Relaxed structures from a DFT study of interstitial B in SrBi2Ta2O9 (Cmc21)

They can include metastable forms and reference structures, such as a clean host or a free molecule. Learned potentials proposed many of the starting structures, and made any amorphous part.

A periodic cell (1 B, 16 Bi, 72 O, 8 Sr and 16 Ta atoms, net moment 1 μB), relaxed in DD-RSH-CAM with forces of up to 0.18 eV/Å left:
113
Lattice="0 0 -11.1166 0 11.1055 -5.5583 12.5713 -2.7764 0" pbc="T T T"
O 1.666 8.344 -15.468
O 10.483 8.344 -15.491
O 6.281 8.491 -15.144
O 3.882 7.31 -14.156
O 12.532 3.952 -14.14
O 8.66 4.544 -14.128
Ta 10.502 4.175 -14.014
Sr 12.549 6.93 -14.031
Ta 2.048 6.955 -14.046
Bi 5.095 4.012 -13.418
Bi 7.562 6.781 -13.385
Bi 5.054 9.512 -13.42
O 1.687 2.732 -12.655
O 10.544 2.744 -12.712
O 1.994 5.513 -12.733
O 10.868 5.53 -12.671
O 1.643 8.281 -12.674
O 10.534 8.295 -12.716
O 6.393 2.688 -12.406
O 6.334 5.429 -12.314
O 6.239 8.172 -12.342
O 3.868 9.414 -11.466
O 8.698 1.009 -11.442
O 3.915 3.89 -11.444
O 8.652 6.622 -11.383
Sr 0.005 1.369 -11.262
Ta 2.098 4.164 -11.257
O 0.004 4.345 -11.278
O 12.534 7.127 -11.27
Ta 2.035 9.699 -11.253
Ta 10.521 1.371 -11.241
Sr 12.564 4.136 -11.236
Ta 10.498 6.926 -11.233
Bi 5.192 1.427 -10.791
Bi 7.633 -1.263 -10.682
Bi 7.52 4.333 -10.654
Bi 5.038 7.107 -10.592
O 1.903 -0.004 -9.959
O 10.85 0.003 -9.898
O 10.495 2.79 -9.934
O 2.055 5.588 -9.95
O 10.834 5.554 -9.901
O 1.695 8.346 -9.9
O 10.501 8.356 -9.934
O 1.811 2.8 -9.835
O 6.497 0.146 -9.698
O 6.214 2.953 -9.624
O 6.227 8.51 -9.564
O 6.304 5.694 -9.533
O 12.515 -1.616 -8.621
O 8.643 -1.068 -8.589
B 4.195 1.229 -8.604
O 12.555 3.956 -8.564
O 8.638 4.514 -8.575
O 3.898 7.274 -8.588
Sr 12.531 1.451 -8.477
Ta 10.468 4.181 -8.463
Sr 12.562 6.945 -8.469
Ta 2.052 6.955 -8.463
Ta 10.469 -1.37 -8.449
Ta 1.867 1.403 -8.415
Bi 5.159 4.097 -7.853
Bi 5.066 9.546 -7.866
Bi 7.586 1.214 -7.83
Bi 7.599 6.796 -7.831
O 3.78 1.755 -7.539
O 1.85 -0.082 -7.181
O 10.485 2.729 -7.173
O 1.999 5.515 -7.17
O 10.488 8.304 -7.165
O 10.883 -0.033 -7.121
O 1.49 2.802 -7.07
O 10.85 5.517 -7.127
O 1.685 8.297 -7.121
O 6.328 -0.137 -6.816
O 6.327 2.685 -6.784
O 6.362 5.454 -6.766
O 6.263 8.186 -6.787
O 8.656 6.617 -5.855
O 8.66 0.984 -5.849
O 3.881 3.899 -5.795
O 12.52 7.139 -5.82
O 3.9 9.431 -5.801
Ta 10.516 1.397 -5.672
O 12.497 1.672 -5.706
Ta 2.062 4.152 -5.698
Sr 12.565 4.17 -5.698
Ta 10.516 6.94 -5.681
Ta 2.061 9.727 -5.686
Sr 12.532 -1.423 -5.627
Bi 7.554 -1.181 -5.087
Bi 5.077 1.615 -5.08
Bi 5.064 7.131 -5.065
Bi 7.594 4.374 -5.032
O 2.046 0.035 -4.401
O 10.406 2.806 -4.368
O 2.009 5.589 -4.378
O 10.847 5.566 -4.351
O 10.867 0.022 -4.34
O 1.673 2.805 -4.33
O 6.354 0.175 -4.025
O 6.298 2.96 -4.018
O 6.339 5.725 -3.992
O 8.673 -1.021 -3.059
O 12.558 -1.619 -3.004
O 3.904 1.737 -3.04
Ta 10.514 -1.373 -2.904
Ta 2.079 1.404 -2.917
Sr 0.015 4.185 -2.91
Bi 7.639 1.205 -2.35
O 2.026 -0.042 -1.626
O 10.907 -0.027 -1.567
O 6.418 -0.172 -1.292

A periodic cell (16 Bi, 72 O, 8 Sr and 16 Ta atoms), relaxed in DD-RSH-CAM with forces of up to 0.16 eV/Å left:
112
Lattice="0 0 -11.1166 0 11.1055 -5.5583 12.5713 -2.7764 0" pbc="T T T"
O 1.692 8.345 -15.459
O 10.523 8.353 -15.504
O 6.247 8.466 -15.106
O 8.673 4.499 -14.151
O 3.901 7.258 -14.159
O 12.567 3.939 -14.13
Ta 10.517 4.172 -14.026
Ta 2.062 6.949 -14.032
Sr 0.003 9.734 -14.029
Bi 5.043 3.979 -13.38
Bi 7.545 6.75 -13.377
Bi 5.042 9.53 -13.372
O 10.538 2.731 -12.732
O 2.027 5.51 -12.73
O 10.89 5.517 -12.678
O 1.69 8.293 -12.68
O 10.553 8.285 -12.731
O 6.253 2.612 -12.321
O 6.324 5.395 -12.316
O 6.243 8.154 -12.32
O 8.674 1.056 -11.391
O 3.9 3.835 -11.385
O 8.679 6.611 -11.394
O 3.903 9.39 -11.397
O 12.569 1.596 -11.325
O 0.008 9.923 -11.325
Sr 0.005 1.367 -11.245
Ta 10.516 1.374 -11.248
Ta 2.065 4.152 -11.25
Sr 0.006 6.917 -11.244
Ta 10.516 6.927 -11.249
Ta 2.066 9.704 -11.249
Bi 7.521 -1.239 -10.613
Bi 5.036 1.54 -10.587
Bi 7.539 4.31 -10.597
Bi 5.058 7.076 -10.611
O 2.054 0.022 -9.95
O 10.875 0.013 -9.901
O 1.7 2.795 -9.904
O 10.524 2.8 -9.948
O 2.047 5.58 -9.945
O 10.878 5.568 -9.904
O 1.704 8.344 -9.899
O 10.53 8.355 -9.948
O 6.319 0.132 -9.552
O 6.331 5.686 -9.553
O 6.249 8.466 -9.55
O 6.251 2.916 -9.547
O 8.674 -1.063 -8.577
O 0.013 1.165 -8.574
O 3.903 1.709 -8.605
O 12.569 3.943 -8.565
O 8.674 4.488 -8.599
O 3.906 7.264 -8.582
Ta 10.507 -1.378 -8.469
Ta 2.055 1.395 -8.474
Sr 0.004 4.178 -8.474
Ta 10.517 4.17 -8.468
Ta 2.072 6.948 -8.472
Sr 0.002 9.727 -8.47
Bi 7.552 1.195 -7.814
Bi 5.048 3.976 -7.816
Bi 7.56 6.744 -7.809
Bi 5.052 9.518 -7.84
O 2.033 -0.043 -7.174
O 10.534 2.729 -7.173
O 2.032 5.507 -7.17
O 10.532 8.283 -7.174
O 10.895 -0.036 -7.122
O 1.691 2.741 -7.119
O 10.884 5.517 -7.121
O 1.686 8.294 -7.119
O 6.332 -0.174 -6.767
O 6.252 2.601 -6.765
O 6.336 5.383 -6.765
O 6.265 8.165 -6.761
O 8.677 1.032 -5.832
O 12.568 1.597 -5.768
O 3.901 3.825 -5.821
O 8.677 6.593 -5.828
O 12.568 7.152 -5.768
O 3.902 9.367 -5.822
Sr 0 1.363 -5.69
Ta 10.518 1.374 -5.689
Ta 2.066 4.15 -5.692
Sr 0.005 6.918 -5.693
Ta 10.521 6.929 -5.687
Ta 2.074 9.7 -5.697
Bi 7.541 -1.23 -5.04
Bi 5.039 1.541 -5.036
Bi 7.545 4.318 -5.032
Bi 5.042 7.094 -5.039
O 2.053 0.026 -4.389
O 10.513 2.8 -4.391
O 2.046 5.575 -4.388
O 10.881 0.015 -4.343
O 1.691 2.791 -4.344
O 10.879 5.568 -4.344
O 6.32 0.13 -3.989
O 6.252 2.913 -3.988
O 6.325 5.686 -3.988
O 8.676 -1.062 -3.038
O 0.005 1.162 -3.001
O 3.901 1.722 -3.039
Ta 10.513 -1.382 -2.911
Ta 2.061 1.396 -2.913
Sr 0.005 4.178 -2.912
Bi 7.544 1.202 -2.25
O 2.041 -0.046 -1.614
O 10.888 -0.036 -1.562
O 1.692 2.743 -1.561
O 6.334 -0.176 -1.207

A periodic cell (1 B, 16 Bi, 72 O, 8 Sr and 16 Ta atoms, charge +3), relaxed in HSE06 with forces of up to 0.39 eV/Å left:
113
Lattice="0 0 -11.1166 0 11.1055 -5.5583 12.5713 -2.7764 0" pbc="T T T"
O 10.486 8.379 -15.486
O 1.661 8.365 -15.418
O 6.279 8.416 -15.164
O 8.649 4.503 -14.255
O 3.912 7.351 -14.177
O 12.557 3.955 -14.04
Ta 10.487 4.172 -14.014
Sr 12.558 6.947 -14.007
Ta 2.078 6.965 -13.995
Bi 7.559 6.944 -13.787
Bi 5.012 9.543 -13.55
Bi 4.987 3.785 -13.452
O 10.438 2.749 -12.708
O 2.107 5.491 -12.723
O 10.436 8.272 -12.701
O 1.646 2.757 -12.622
O 10.76 5.536 -12.615
O 1.7 8.306 -12.628
O 6.296 8.244 -12.453
O 6.369 2.628 -12.337
O 6.805 5.618 -12.234
O 12.54 1.644 -11.309
O 3.923 3.702 -11.343
O 12.514 7.171 -11.296
O 3.918 9.341 -11.317
Sr 12.552 -1.411 -11.214
Ta 10.576 1.374 -11.218
Ta 2.111 4.148 -11.226
Sr 12.56 4.168 -11.211
Ta 10.546 6.943 -11.209
Ta 2.08 9.728 -11.218
O 8.59 1.325 -11.135
B 7.349 6.108 -11.067
O 8.563 6.733 -11.103
Bi 7.842 3.367 -10.852
Bi 7.509 -1.21 -10.711
Bi 4.8 7.296 -10.671
Bi 4.907 1.45 -10.59
O 2.105 5.613 -9.961
O 10.844 0.033 -9.856
O 2.073 0.051 -9.941
O 1.66 2.823 -9.861
O 10.532 2.863 -9.943
O 6.601 5.939 -9.928
O 1.678 8.391 -9.876
O 10.53 8.412 -9.933
O 10.841 5.605 -9.837
O 6.322 2.716 -9.586
O 6.15 8.562 -9.625
O 6.217 0.005 -9.524
O 3.907 1.714 -8.618
O 3.92 7.346 -8.643
O 12.561 -1.629 -8.514
O 8.614 -1.065 -8.537
O 8.617 4.355 -8.525
O 0.046 6.727 -8.526
Ta 10.456 -1.384 -8.429
Ta 2.022 1.405 -8.445
Sr 12.561 1.413 -8.418
Ta 10.44 4.181 -8.434
Ta 2.027 6.949 -8.444
Sr 12.568 6.961 -8.409
Bi 7.532 1.167 -7.86
Bi 7.591 6.735 -7.862
Bi 5.012 9.531 -7.884
Bi 4.981 3.966 -7.833
O 10.567 2.715 -7.153
O 2.118 5.505 -7.176
O 10.471 8.293 -7.162
O 2.056 -0.05 -7.147
O 10.868 -0.044 -7.072
O 1.712 2.737 -7.084
O 10.857 5.523 -7.083
O 1.726 8.299 -7.08
O 6.263 5.433 -6.873
O 6.217 2.59 -6.779
O 6.279 8.197 -6.793
O 6.228 -0.11 -6.736
O 3.946 3.827 -5.88
O 8.638 1.07 -5.793
O 0.045 4.377 -5.75
O 8.637 6.579 -5.78
O 0 9.96 -5.774
Ta 10.48 1.377 -5.676
Ta 2.061 4.17 -5.661
Sr 12.555 4.155 -5.663
Ta 10.496 6.933 -5.664
O 3.936 9.315 -5.726
Ta 2.081 9.697 -5.656
Sr 0.007 1.41 -5.645
Bi 7.475 -1.284 -5.223
Bi 5.033 1.544 -5.202
Bi 4.959 7.119 -5.174
Bi 7.555 4.325 -5.079
O 2.091 0.075 -4.365
O 10.533 2.819 -4.378
O 2.086 5.614 -4.379
O 10.886 0.052 -4.293
O 1.749 2.818 -4.303
O 10.892 5.603 -4.303
O 6.307 0.149 -4.044
O 6.245 2.873 -4.007
O 6.323 5.735 -4.002
O 8.624 -1.023 -3.043
Ta 10.465 -1.376 -2.906
O 0.015 1.2 -2.917
Ta 2.061 1.416 -2.855
Sr 12.569 1.413 -2.895
O 3.927 1.918 -2.863
Bi 7.565 1.07 -2.536
O 2.135 -0.05 -1.599
O 10.765 -0.011 -1.502
O 6.367 -0.152 -1.264

A periodic cell (1 B, 16 Bi, 72 O, 8 Sr and 16 Ta atoms, charge +3), relaxed in DD-RSH-CAM with forces of up to 0.15 eV/Å left:
113
Lattice="0 0 -11.1166 0 11.1055 -5.5583 12.5713 -2.7764 0" pbc="T T T"
O 10.508 8.364 -15.473
O 1.651 8.356 -15.437
O 6.259 8.422 -15.156
O 8.675 4.489 -14.261
O 3.881 7.356 -14.183
O 12.553 3.971 -14.051
Ta 10.512 4.177 -14.017
Ta 2.061 6.969 -13.999
Sr 12.557 6.952 -14.015
Bi 7.554 6.947 -13.754
Bi 4.999 9.522 -13.513
Bi 4.957 3.744 -13.43
O 10.478 2.782 -12.691
O 2.067 5.517 -12.706
O 10.482 8.305 -12.685
O 1.63 2.774 -12.645
O 10.767 5.561 -12.632
O 1.675 8.32 -12.648
O 6.264 8.206 -12.463
O 6.357 2.612 -12.348
O 6.874 5.603 -12.22
O 3.886 3.694 -11.37
O 3.886 9.326 -11.352
O 12.532 1.639 -11.297
O 12.525 7.164 -11.294
Sr 12.551 -1.408 -11.228
O 8.6 1.338 -11.173
Ta 10.58 1.384 -11.217
Ta 2.088 4.151 -11.229
Sr 12.56 4.168 -11.215
Ta 10.555 6.948 -11.211
Ta 2.057 9.727 -11.223
B 7.38 6.127 -11.06
O 8.588 6.764 -11.115
Bi 7.789 3.326 -10.898
Bi 7.503 -1.228 -10.656
Bi 4.798 7.308 -10.65
Bi 4.887 1.423 -10.53
O 2.05 0.031 -9.928
O 10.842 0.029 -9.877
O 1.651 2.812 -9.878
O 10.523 2.852 -9.919
O 2.088 5.592 -9.944
O 10.848 5.603 -9.86
O 6.633 6.003 -9.945
O 1.677 8.381 -9.895
O 10.565 8.398 -9.913
O 6.304 2.699 -9.599
O 6.093 8.62 -9.646
O 6.219 -0.003 -9.525
O 8.635 -1.065 -8.555
O 3.884 1.696 -8.631
O 3.896 7.353 -8.65
O 12.561 -1.612 -8.534
Ta 1.997 1.406 -8.45
O 0.048 6.738 -8.545
Ta 10.474 -1.379 -8.439
Sr 12.559 1.425 -8.434
Ta 10.454 4.197 -8.433
O 8.655 4.449 -8.45
Ta 2.014 6.952 -8.446
Sr 0.005 9.744 -8.424
Bi 7.53 1.145 -7.816
Bi 4.986 3.956 -7.794
Bi 7.62 6.676 -7.819
Bi 5.008 9.495 -7.83
O 2.086 5.531 -7.156
O 2.02 -0.026 -7.136
O 10.874 -0.025 -7.099
O 10.593 2.747 -7.134
O 1.704 2.755 -7.108
O 10.902 5.547 -7.098
O 1.711 8.315 -7.098
O 10.507 8.324 -7.146
O 6.278 5.397 -6.862
O 6.184 2.548 -6.779
O 6.243 8.147 -6.779
O 6.261 -0.158 -6.737
O 3.921 3.825 -5.897
O 8.666 1.075 -5.828
O 0.041 4.365 -5.761
O 8.673 6.57 -5.805
O 0.003 9.959 -5.771
Sr 0.004 1.408 -5.661
Ta 10.502 1.385 -5.687
Ta 2.045 4.17 -5.666
Sr 12.557 4.152 -5.673
Ta 10.524 6.934 -5.671
O 3.91 9.307 -5.737
Ta 2.063 9.696 -5.659
Bi 7.466 -1.292 -5.194
Bi 5.044 1.549 -5.162
Bi 4.974 7.118 -5.147
Bi 7.558 4.316 -5.025
O 2.067 0.06 -4.353
O 10.558 2.804 -4.365
O 2.056 5.592 -4.363
O 10.893 0.045 -4.315
O 1.738 2.809 -4.324
O 10.9 5.597 -4.319
O 6.367 0.189 -4.066
O 6.207 2.905 -4.013
O 6.364 5.759 -3.998
O 8.651 -1.013 -3.055
Ta 10.492 -1.371 -2.911
O 0.014 1.22 -2.925
Ta 2.04 1.418 -2.862
Sr 12.566 1.422 -2.904
O 3.906 1.919 -2.873
Bi 7.607 0.998 -2.51
O 2.102 -0.022 -1.584
O 10.769 0.016 -1.523
O 6.411 -0.207 -1.277

A periodic cell (1 B, 16 Bi, 72 O, 8 Sr and 16 Ta atoms, charge +2, net moment 1 μB), relaxed in DD-RSH-CAM with forces of up to 0.20 eV/Å left:
113
Lattice="0 0 -11.1166 0 11.1055 -5.5583 12.5713 -2.7764 0" pbc="T T T"
O 10.583 8.384 -15.479
O 1.675 8.36 -15.439
O 6.162 8.521 -15.082
O 8.666 4.516 -14.173
O 12.563 3.952 -14.106
O 3.887 7.318 -14.131
Ta 10.511 4.167 -14.001
Ta 2.044 6.953 -13.996
Sr 12.567 6.962 -13.985
Bi 4.952 3.924 -13.453
Bi 7.536 6.769 -13.381
Bi 5.019 9.507 -13.442
O 10.501 2.75 -12.699
O 1.646 2.755 -12.661
O 2.039 5.518 -12.707
O 10.891 5.524 -12.661
O 1.67 8.305 -12.653
O 10.555 8.306 -12.708
O 6.374 5.305 -12.383
O 6.224 2.639 -12.337
O 6.204 8.145 -12.328
O 8.671 6.625 -11.49
O 8.681 0.988 -11.358
O 3.87 3.758 -11.394
O 12.56 1.632 -11.291
O -0.001 9.941 -11.281
Sr 0.008 1.385 -11.213
Ta 10.509 1.375 -11.213
Ta 2.052 4.151 -11.219
Sr 12.546 4.153 -11.227
Ta 10.482 6.944 -11.234
O 3.883 9.149 -11.233
Ta 2.043 9.692 -11.205
Bi 7.501 4.079 -10.994
Bi 4.999 1.521 -10.71
Bi 7.534 -1.197 -10.577
Bi 5.032 7.31 -10.58
O 2.027 0.034 -9.921
O 10.9 0.032 -9.871
O 1.681 2.806 -9.871
O 10.463 2.819 -9.917
O 2.052 5.603 -9.923
O 10.8 5.577 -9.871
O 1.604 8.352 -9.865
O 10.468 8.37 -9.925
O 6.237 2.845 -9.656
O 6.282 0.139 -9.525
O 6.72 5.433 -9.536
O 6.298 8.553 -9.49
O 8.673 -1.058 -8.593
O 3.891 1.758 -8.614
O 3.86 7.408 -8.579
O 0.026 1.178 -8.505
O 12.499 3.952 -8.515
Ta 2.055 6.968 -8.453
Ta 10.518 -1.368 -8.446
Ta 2.046 1.381 -8.443
Sr 0.01 4.178 -8.443
Ta 10.529 4.176 -8.444
O 8.586 4.47 -8.445
B 7.352 5.086 -8.363
Sr 12.543 6.965 -8.449
Bi 7.48 1.188 -7.913
Bi 4.861 3.779 -7.925
Bi 4.931 9.57 -7.793
Bi 7.926 7.661 -7.677
O 6.612 5.074 -7.217
O 2.046 5.533 -7.164
O 10.523 8.318 -7.179
O 2.106 -0.054 -7.133
O 10.891 -0.017 -7.104
O 1.71 2.745 -7.106
O 10.5 2.742 -7.146
O 10.84 5.536 -7.093
O 1.647 8.309 -7.095
O 6.357 -0.227 -6.796
O 6.098 2.457 -6.848
O 6.104 8.168 -6.716
O 3.901 3.811 -5.874
O 8.682 0.991 -5.775
O 0.024 4.399 -5.777
O 8.67 6.767 -5.781
O 12.567 7.182 -5.782
O 3.873 9.396 -5.812
Sr 0.018 1.38 -5.69
Ta 10.506 1.386 -5.687
Sr 12.564 4.145 -5.666
Ta 2.056 4.166 -5.675
Ta 2.026 9.708 -5.67
Ta 10.54 6.943 -5.646
Bi 7.602 -1.116 -5.149
Bi 5.029 1.568 -5.078
Bi 7.573 4.352 -5.039
Bi 4.943 7.145 -5.022
O 2.103 0.03 -4.36
O 10.526 2.81 -4.374
O 2.072 5.59 -4.37
O 10.949 0.038 -4.341
O 1.714 2.808 -4.329
O 10.871 5.59 -4.325
O 6.31 5.729 -4.142
O 6.388 0.208 -4.048
O 6.218 2.968 -4.041
O 8.726 -0.881 -3.048
O 0.007 1.166 -3.012
Ta 10.584 -1.319 -2.916
Ta 2.076 1.415 -2.883
O 3.91 1.802 -2.949
Sr 0.018 4.207 -2.896
Bi 7.6 1.103 -2.347
O 2.046 -0.022 -1.593
O 10.926 -0.008 -1.54
O 6.329 -0.151 -1.225
